Computed values

- C14 Laves phase TiFe2: GGA-PBE electronic DOS in a window of about ±0.4 eV centered on the Fermi energy 1.114 states/eV per atom, electron spin polarization in an energy window around EF -7.84 %, highest spin magnetic moment among all atomic sites 1.558 μB; vs observed: ordered moment 1.4 μB (for Fe, the largest, on the 6h site, at 4 K)